Calculated properties

With PBE, we obtain for SnGeO4 (space group F-43m) (remark: without LO-TO splitting) a top zone-centre optical mode of 988 cm^-1.
With HSE06@PBE, we obtain for AlO4Ta (space group C2/m, no. 12) a theoretical energy gap of 5.98 eV.
Calculations on Co2NiRuSi8 (space group Cmmm, no. 65) (10 GPa) with PBEsol yield a cell length a of 7.479 Å, a lattice constant b of 10.80 Å, a length of lattice vector c of 3.725 Å, a crystallographic density D_x of 5.543 g/cm^3, an average nearest-neighbor distance of 2.275 Å and a minimum first-shell distance around Si of 2.243 Å.
With PBE, we obtain for Ge2S3Sn (space group P3m1, no. 156) an average volume per atom of 22.4 A^3/atom.
With PBE, we obtain for a freestanding sheet of MoSe4W (biaxial strain ε_∥ = +2%) (remark: without LO-TO splitting) a top zone-centre optical mode of 326 cm^-1.
Calculations on a sheet of MnNiCl4 with r2SCAN+rVV10 yield a highest spin magnetic moment among all atomic sites of 4.423 Bohr magnetons.
Calculations on Mo with PBE yield a C44 of 99.57 GPa, a polycrystalline Poisson's ratio ν (Hill average) of 0.304, a polycrystalline P-wave velocity of 6.430 km s⁻¹, a polycrystalline transverse sound velocity of 3.411 km s⁻¹ and a θ_D from the mean sound velocity of 452.4 K. In experiments on it, the C44 is 109 GPa (single crystal, 293 K), the Poisson's ratio is 0.293 (bcc), the longitudinal speed of sound is 6370 m/s (bcc, 298 K), the transverse speed of sound is 3350 m/s (bcc) and the Debye temperature is 460 K (bcc).
With PET-OMAD-S (machine-learned potential), we obtain for In6Al2P7As (space group P3m1) a polycrystalline shear modulus in the Voigt-Reuss-Hill approximation of 31.74 GPa, a Young's modulus E in the Hill approximation of 82.06 GPa, a C11 of 109.9 GPa, a C12 of 47.01 GPa, a C13 of 38.07 GPa and a C33 of 127.7 GPa.
Calculations on Au2Ni5 (space group C2/m, no. 12) (-2% isotropic strain within the (001) plane) with PBE yield a cell length a of 8.210 Å, a lattice constant b of 3.588 Å, a length of lattice vector c of 6.120 Å, a crystallographic density D_x of 12.79 g/cm^3, an average nearest-neighbor distance of 2.549 Å and a minimum first-shell distance around Ni of 2.518 Å.
With PBEsol, we obtain for CsCuN2Ti (space group P-4m2, no. 115) a formation energy of -0.63 eV/atom.
With PBEsol, we obtain for Br2H4MnO2 (space group C2/m, no. 12) ([010] axis strained uniaxially by +2%) (remark: not the ground state) an average volume per atom of 14.4 A^3/atom.
With PBEsol, we obtain for BaC2Cl2N2S2Sn (space group Pm, no. 6) (-0.8% isotropic strain within the (001) plane) a distance from tin to the furthest atom in its first coordination sphere of 2.948 Å and a strain along the (001) plane normal of 1.331 %.
With r2SCAN+rVV10, we obtain for CoTe4V (space group P-6m2, no. 187) a net magnetic moment μ of 0.17 Bohr magnetons per atom.
Calculations on cubic perovskite SrNbO3 (space group Pm-3m) with TPSS (remark: doubtful) yield an average DOS within approximately ±0.2 eV of the Fermi level of 0.253 states/eV per atom.
With PBE0, we obtain for tetragonal spinel LiZnNbO4 (space group P4322) a theoretical energy gap of 6.42 eV.
Calculations on a freestanding sheet of PtSe4Sn (biaxial strain ε_∥ = -1.2%) with PBE yield a conduction band minimum below the vacuum level of 4.56 eV.
Calculations on Co3Cu (space group P-6m2, no. 187) (+2.25% shear deformation between [1-100] and [0001]) with PBE yield an average DOS within approximately ±0.2 eV of the Fermi level of 1.018 states/eV per atom, a mean Fermi speed of 2.767 10⁵ m/s, a degree of spin polarisation around E_F of -69.31 %, a highest spin magnetic moment among all atomic sites of 1.731 Bohr magnetons and an E_strain of 1.228 meV per atom.
Calculations on N4Nb3Ta (space group Pmm2, no. 25) ([010] axis strained uniaxially by +1.5%) with PBE yield an average volume per atom of 11.0 A^3/atom.
Calculations on a freestanding sheet of Se4SnTi with PBEsol yield an average DOS within approximately ±0.2 eV of the Fermi level of 0.204 states/eV per atom.
With RPBE, we obtain for rock-salt IRb (space group Fm-3m, no. 225) an average volume per atom of 56.5 A^3/atom. Experimentally, it has a volume of 49.21 Å³/atom (diffraction).
Calculations on a sheet of In4S3Te3 with PBEsol yield a WF of 5.34 eV.
With PBE, we obtain for Mg2SeTe3Zn2 (space group Pmm2, no. 25) (+3.6% shear deformation between [001] and [010]) a theoretical energy gap of 1.25 eV.
Calculations on Cu8O2SSe (space group F-43m, no. 216) with PBEsol yield an average volume per atom of 16.3 A^3/atom.
Calculations on a sheet of BiSbTe3 (-1% biaxial strain in its plane) with PBEsol yield a lowest zone-center optical phonon frequency (negative if imaginary) of 43.80 cm^-1.
Calculations on OZn with PBE yield a lowest zone-center optical phonon frequency (negative if imaginary) of 90.80 cm^-1.
With PBE, we obtain for Ge4HfTaZr2 (space group Pmmm, no. 47) (+0.5% isotropic strain within the (010) plane) a cell length a of 3.915 Å, a lattice constant b of 4.954 Å, a length of lattice vector c of 7.720 Å, a crystallographic density D_x of 9.231 g/cm^3, an average nearest-neighbor distance of 2.739 Å and a minimum first-shell distance around Zr of 2.740 Å.
Calculations on HfO8Zr3 (space group I-42m, no. 121) with PBEsol yield a static dielectric constant ε_0 of 52.3.
Calculations on a freestanding sheet of Hf2S5SeTi (at the lattice parameters of Hf2ZrS5Se) with SCAN yield a conduction band minimum below the vacuum level of 5.61 eV.
Calculations on Fe6PdPt (space group P4/mmm, no. 123) with PET-OMat-S (machine-learned potential) yield a formation energy of -0.01 eV/atom.
Calculations on AlInNSb (space group R3m, no. 160) with PET-MAD-S 1.6 (machine-learned potential) yield a polycrystalline shear modulus in the Voigt-Reuss-Hill approximation of 25.94 GPa, a Young's modulus E in the Hill approximation of 69.11 GPa, a C11 of 101.2 GPa, a C12 of 46.21 GPa, a C13 of 46.73 GPa and a C33 of 142.9 GPa.
With PBEsol, we obtain for CdCu3O8SiSn (space group R3m, no. 160) (-1% isotropic strain within the (0001) plane) an average volume per atom of 11.1 A^3/atom.
With PBEsol, we obtain for MoRu (space group P-6m2, no. 187) an average volume per atom of 14.3 A^3/atom.